We ran HSE06 on tetragonal LiAlS2 (lithium aluminum sulfide) [I-42d] and found that its computed band gap Eg is 4.6 eV.

When a free-standing 2D crystal of rhombohedral PtS2 (platinum sulfide) [R-3m] (number of layers: 2) is calculated with rev-vdW-DF2, the computed band gap Eg is 1.2 eV. Experiment gives PtS2 (1T layered, P-3m1) a band gap of 1.03 eV (few layers, film, 3.8 nm, 77 K, STS).

We ran rev-vdW-DF2 on monoclinic SrIn2I4 (strontium indium iodide) [C2/m] and found that its computed band gap Eg is 2.5 eV.

When Li4CaSc3 [Cmmm] is calculated with r2SCAN, the computed band gap Eg is 0.0 eV.

We ran HSE06 on tetragonal LaIrRhSnP [P4/nmm] and found that its computed band gap Eg is 0.0 eV.

We ran r2SCAN on the (100) orthorhombic intermetallic Ti5Cu surface [Cmmm] (film 6.0 angstroms in thickness) and found that its computed band gap Eg is 0.0 eV.

We ran HISS on a (001) slab of cubic Ti3Zn2O (titanium zinc oxide) [P4_132] (film 10.1 angstroms in thickness) and found that its computed band gap Eg is 0.0 eV.

When the (10-10) surface of PdPtGe [P63mc] (3.5 Å film) is calculated with PBEsol+DMFT, the computed band gap Eg is 0.0 eV.

When the (110) tetragonal intermetallic ScTiNi2 surface [P4/mmm] (film 8.5 angstroms in thickness) is calculated with BEEF-vdW, the computed band gap Eg is 0.0 eV.

When a (100)-oriented slab of intermetallic Fe2Co3Ni2 (thickness: approx. 8 Å, indexing: ordered cell) is calculated with HSE06, the computed band gap Eg is 0.0 eV.

When V3W5 [P4/mmm] is calculated with HISS, the computed band gap Eg is 0.0 eV.

We ran HSE06 on monoclinic NaAg3Te4O14 [C2/m] and found that its computed band gap Eg is 0.7 eV.

We ran r2SCAN on the (110) tetragonal intermetallic Sc2HfGa surface [P4/mmm] (film 9.0 angstroms in thickness) and found that its computed band gap Eg is 0.0 eV.

We ran HSE06 on a (001) slab of orthorhombic Ni2B (nickel boride) [Pnma] (film 9.3 angstroms in thickness) and found that its computed band gap Eg is 0.0 eV. In the lab, bulk Ni2B (I4/mcm) shows a band gap of 0 eV (metallic, no gap).

We ran HSE06 on a (010) film of La3Au2As4 (about 8 Å thick (on the ordered crystal's own axes)) and found that its computed band gap Eg is 0.0 eV.

When SrMn2Si2 [Fmmm] is calculated with PBEsol+DMFT, the computed band gap Eg is 0.0 eV.

When a (001) slab of orthorhombic V2WSi6 (vanadium tungsten silicide) [C222] (film 12.7 angstroms in thickness) is calculated with optB86b-vdW, the computed band gap Eg is 0.0 eV.

When a (100) slab of tetragonal ScAl2Si (scandium aluminum silicide) [I-4m2] (film 7.7 angstroms in thickness) is calculated with PBEsol, the computed band gap Eg is 0.0 eV.

We ran PBEsol on tetragonal Rb4OBr2 [I4/mmm] and found that its computed band gap Eg is 0.6 eV.

We ran LDA on monoclinic ordered Sr2SnSb0.5P1.5 [Cm] and found that its computed band gap Eg is 0.2 eV.

When the (110) tetragonal intermetallic Sc2RhPd surface [P4/mmm] (film 6.8 angstroms in thickness) is calculated with PBEsol, the computed band gap Eg is 0.0 eV.

We ran r2SCAN on the (110) surface of Fr2NaAlCl6 [Fm-3m] (10.9 Å film) and found that its computed band gap Eg is 4.4 eV.

When SiTeS [C2] is calculated with rev-vdW-DF2, the computed band gap Eg is 0.8 eV.

We ran HSE06 on the (10-11) rhombohedral intermetallic Pd2AuBi4 surface [R-3m] (film 3.9 angstroms in thickness) and found that its computed band gap Eg is 0.0 eV.

When the (110) tetragonal ordered In0.2Ga0.4Al0.4N surface [I4mm] (film 6.4 angstroms in thickness) is calculated with HSE06, the computed band gap Eg is 1.3 eV.

We ran QSGW on cubic double perovskite Ba2ScTaO6 and found that its computed band gap Eg is 5.9 eV. Experiment gives it a band gap of 4.66 eV (powder, diffuse reflectance).

We ran BEEF-vdW on the (11-20) surface of MgCd4Se2Te3 [R3m] (4.5 Å film) and found that its computed band gap Eg is 2.0 eV.

When a (001) slab of orthorhombic ZrMoGe (zirconium molybdenum germanide) [Pnma] (film 12.4 angstroms in thickness) is calculated with PBEsol, the computed band gap Eg is 0.0 eV.

When the (001) surface of Y2Te3 [Fddd] (12.9 Å film) is calculated with HISS, the computed band gap Eg is 2.0 eV.

When monoclinic Hf3TaPt4Si4 (hafnium tantalum platinum silicide) [Pm] is calculated with HSE06, the computed band gap Eg is 0.0 eV.

When orthorhombic BSe [Fmm2] is calculated with HSE06+D3, the computed band gap Eg is 2.9 eV.

We ran r2SCAN+D3(BJ) on a sheet of AlSCl [P3m1] (1 layer) and found that its computed band gap Eg is 4.1 eV.